Computed values

According to PW91, a Cd dopant on a Ga site (Cd_Ga) in A15 GaNb3 (12.5% Cd) has a density of states within about 0.4 eV of the Fermi level of 1.226 states/eV per atom.

At the DFT-PBEsol level, In substituting for Zn in CuZnS2 [P-4m2] (25% In) (remark: doubtful) shows a density of states within about 0.4 eV of the Fermi level of 0.538 states/eV per atom.

At the DFT-PBE level, face-centered cubic palladium shows a volume of 15.4 Å³/atom. When Pd (Fm-3m) is measured, the volume is 14.75 Å³/atom (diffraction).

According to RPBE, a (110) slab of FeRuTaSc [P4mm] (8.7 Å film) has a density of states within about 0.2 eV of the Fermi level of 0.797 states/eV per atom, a spin polarisation near the Fermi level of -23.43 % and a largest spin moment on one atom of 0.910 μB.

At the DFT-PBE level, N substituting for S (next to 2 Zn) in MgCd2ZnS2O2 [Amm2] (1 in 8) shows a lattice constant a of 3.744 Å, a lattice constant b of 8.773 Å, a lattice constant c of 9.265 Å, a mean distance from the doped site to its 2 nearest neighbours of 1.979 Å and a change in volume per atom of -2.879 %.

At the DFT-PBE level, a (110) slab of WVSi4 [C2/m] (5.9 Å film) shows a surface energy of 2.20 J/m2.

According to HSE06@PBE, H4SnN2F2 [C2/m] has a calculated band gap of 4.58 eV.

At the DFT-PBEsol level, a (001) slab of FeB-type hafnium monosilicide [Pnma] (10.4 Å film) shows a surface energy of 2.59 J/m2.

According to DFT-PBEsol, a (100) slab of SnSi2Ge3 [I-4m2] (4.1 Å film, hydrogen-capped) has an electron affinity of 3.29 eV.

According to DFT-PBE, BaSrHfTiO6 [Pmmm] has a formation energy of -3.24 eV/atom.

According to SevenNet-0 (machine-learned potential), a Cl dopant on a Se site (Cl_Se) in ordered AlSe0.25S0.75 [P3m1] (1 in 4) (remark: doubtful: it includes the strain energy of another functional's geometry) has a substitution energy of -0.76 eV.

According to LAK, Al2In2SbPAs2 [Pm] has an electron effective mass of 0.16 m_e.

According to DFT-PBEsol, a (110) slab of chalcopyrite copper indium disulfide [I-42d] (3.9 Å film) has an electron affinity of 4.02 eV. Experiment gives CuInS2 (chalcopyrite, I-42d) an electron affinity of 4.04 eV.

At the PBE+D3(BJ) level, a neutral N self-interstitial (N_i) in Si4N4SeO [Cm] (30-atom cell) shows a net spin moment of the cell of 1 μB and a largest spin moment on one atom of 0.801 μB.

According to RPBE, SnCuAg2 [Pmmn] has a calculated band gap of 0.00 eV.

According to DFT-PBE, the (100) surface of Cs2Se3 [Cmc21] (12.2 Å film) has an ionization potential of 4.41 eV.

At the HSEsol level, ordered Ga0.5Al0.5As [P1] shows a calculated widest gap near the Fermi level of 1.828 eV and a calculated gap between filled and empty levels of 1.828 eV.

At the DFT (LDA) level, a (11-20) slab of Mo2WC3 [P-6m2] (8.6 Å film) shows a mean distance to the nearest neighbour of 2.105 Å, a distance between the film's outermost nuclei of 7.021 Å and a shortest distance between two atoms of 2.012 Å.

According to PBE+D3(BJ), a 2D sheet of WNbS2Se2 [Cm] (4 layers) has a mean distance to the nearest neighbour of 2.461 Å, a height between the outermost atoms of 21.42 Å and a mean spacing of the layers of 6.043 Å.

At the PET-OMat-S (machine-learned potential) level, neutral antisite Se on the S sublattice (Se_S) (site 1 of 5) in ordered SnS1.25Se0.75 [P1] (24-atom cell, from the pure elements) (remark: doubtful: it includes the strain energy of another functional's geometry) shows a formation energy of 0.19 eV.

At the HSE06@PBE level, a 2D sheet of 4H-gallium(II) selenide (4 layers) shows a calculated band gap of 1.98 eV. As measured, GaSe (P63mc) has a band gap of 3.0 eV (film, 2 layers, 77 K, scanning tunnelling spectroscopy).

According to LAK, a 2D sheet of Sn3MgO4 [Amm2] (2 layers) has a calculated smallest direct gap of 2.223 eV.

According to DFT-PBEsol, the (0001) surface of 4H-Ag [P63/mmc] (12.1 Å film) has a density of states within about 0.2 eV of the Fermi level of 0.273 states/eV per atom.

According to HSE06@PBE, Pb6S5Se [P-3m1] has a calculated band gap of 0.60 eV.

According to PET-MAD-S 1.6 (machine-learned potential), TiZrN [Pmn21] has a formation energy of -1.40 eV/atom.

At the rigid-ion Morse (force field) level, SiGeO4 [P63] (remark: doubtful) shows a volume of 18.9 Å³/atom.

At the vdW-DF level, L12 lanthanum tristannide shows a density of states within about 0.4 eV of the Fermi level of 0.579 states/eV per atom.

At the DFT (LDA) level, SnRbCsI6 [F-43m] (remark: doubtful: the cell and its end members may not have kept one structure) shows an energy of mixing from Cs2SnI6 and Rb2SnI6 in the Fm-3m structure of 0.025 meV/atom.

According to PBE+D3(BJ), a 2D sheet of Sn3S2Se4 [C2/m] (2 layers) has an ionization potential of 5.92 eV.

At the DFT-PBEsol level, a neutral C-site vacancy (V_C) (next to 1 Si and 3 Zr) in ZrSiC2 [P3m1] (32-atom cell, from the pure elements) shows a formation energy of 0.95 eV.

At the MACE-MPA-0 (machine-learned potential) level, LuGaO3 [R3c] shows a shear modulus (Hill average) of 66.75 GPa, a Young's modulus (Hill average) of 174.6 GPa, an elastic constant C11 of 285.3 GPa, an elastic constant C12 of 149.4 GPa, an elastic constant C13 of 89.07 GPa and an elastic constant C33 of 189.3 GPa.

At the DFT-PBE level, a (100) slab of BiCuAu [P4/nmm] (4.2 Å film) shows a work function of 4.31 eV.